First-principles data

PBE run on nickel selenide (Fm-3m), at 3 GPa finished: average volume per atom = 15.1 A^3/atom [experiment: NiSe (P63/mmc) at ambient pressure: volume 15.51 Å³/atom (diffraction)]
SevenNet-l3i5+D3(BJ) (machine-learned potential) run on tin dioxide (R32) finished: average volume per atom = 26.8 A^3/atom [experiment: SnO2 (P42/mnm): volume 11.97 Å³/atom (diffraction)]
PBE run on Ag1 Hg1 Pd2 (C2/m), +2% biaxial strain in the (010) plane finished: average volume per atom = 17.6 A^3/atom
PET-MAD-S 1.6 (machine-learned potential) run on Al1 Ga3 N2 P2 (Cm) finished: average volume per atom = 15.3 A^3/atom
LDA run on Ge2Sb2Te5 (Cm) finished: average volume per atom = 29.8 A^3/atom
MACE-MPA-0 (machine-learned potential) run on GaAlO3 (R3m), -1.6% biaxial strain in the (11-20) plane finished: average volume per atom = 9.6 A^3/atom
r2SCAN run on Al1 Cu1 (P-6m2), +1% uniaxial strain along [1-100] finished: average volume per atom = 13.3 A^3/atom [experiment: unstrained Al1 Cu1 (C2/m): volume 14.03 Å³/atom (diffraction)]
PBEsol run on Ge1 Li4 Mg2 O8 Si1 (Pm) finished: average volume per atom = 10.5 A^3/atom
PET-MAD-S 1.6 (machine-learned potential) run on KNaI2 (R-3m), +1.5% biaxial strain in the (0001) plane finished: average volume per atom = 39.0 A^3/atom
PET-OMAD-S (machine-learned potential) run on cubic perovskite strontium titanate, +2% uniaxial strain along [001] finished: average volume per atom = 11.9 A^3/atom [experiment: unstrained SrTiO3 (Pm-3m): volume 11.85 Å³/atom (diffraction)]
SevenNet-0 (machine-learned potential) run on Ge1 Pt2 Si1 (P21/m) finished: average volume per atom = 16.3 A^3/atom
r2SCAN run on La2LuAl3O9 (Cmmm), at 1.5 GPa finished: average volume per atom = 10.4 A^3/atom
PBE run on AuBiSe2 (P3m1) finished: average volume per atom = 31.7 A^3/atom
SevenNet-l3i5 (machine-learned potential) run on Ge1 O4 Sn1 (F-43m) finished: average volume per atom = 25.2 A^3/atom
PET-MAD-S 1.6 (machine-learned potential) run on Nb2 S5 (P2/m), at 3 GPa finished: average volume per atom = 24.2 A^3/atom
PET-OMat-S (machine-learned potential) run on Al4Ga3P5As2 (R3m) finished: average volume per atom = 21.6 A^3/atom